First-principles data

Calculations on tetragonal Ga2Nb6C (#139) with PET-OMat-S (machine-learned potential) yield an incompressibility of 170 GPa.
Calculations on trigonal CrZnRbF6 (#149) with DFT (LDA) yield a maximum spin magnetic moment on a single atom of 2.356 Bohr magnetons.
With DFT-r2SCAN, we obtain for V2MoSe4Te2 (P3m1) (on the lattice of Ta2MoSe4Te2) a magnetic moment per atom of 0.23 Bohr magnetons per atom.
With DFT-HSE06, we obtain for tetragonal AlW6Mo (#123) a DOS within ~0.2 eV of EF of 0.385 states/eV per atom.
Calculations on cubic MoNb4Ti (#216) with DFT-HSE06 yield a calculated band-gap energy of 0.00 eV.
With DFT (LDA), we obtain for a sheet of ordered GeSe0.5Te0.5 (remark: doubtful) an IP of 4.33 eV.
Calculations on rhombohedral CuAgCo2 (#166) (parallel spin alignment) with DFT-PBEsol yield a magnetic moment per atom of 0.81 Bohr magnetons per atom.
With DFT-HSE06, we obtain for orthorhombic BiIn3Cu2 (#42) a mean atomic volume of 21.2 Å³ per atom.
Calculations on rhombohedral Sn2Fe3 (#166) (+1% uniaxial strain parallel to [0001]) with DFT-PBEsol yield a magnetic moment per atom of 1.20 Bohr magnetons per atom. As measured, unstrained Sn2Fe3 (R-3m) has a net moment of 1.18 μB/atom (roughly, at 5 K).
With DFT-PBEsol, we obtain for tetragonal NiPt2CoW2 (#99) (at the lattice parameters of Fe2CoPt2Ni) a c13 of 352.1 GPa, a c33 of 516.8 GPa, a c44 of 261.5 GPa, a maximum spin magnetic moment on a single atom of 1.580 Bohr magnetons, a Poisson's ratio νH in the Hill approximation of 0.314 and a longitudinal wave speed cL in a polycrystal of 5.839 km s⁻¹.
With rVV10, we obtain for C4H8N10O8 (P-1) (-3% biaxial strain in the (001) plane) (remark: doubtful) a hole effective mass (harmonic mean over directions) of 5.103 m_e.
With DFT (LDA), we obtain for monoclinic ordered Zr0.5Ti0.5Ag4 (#12) a DOS within ~0.2 eV of EF of 0.500 states/eV per atom.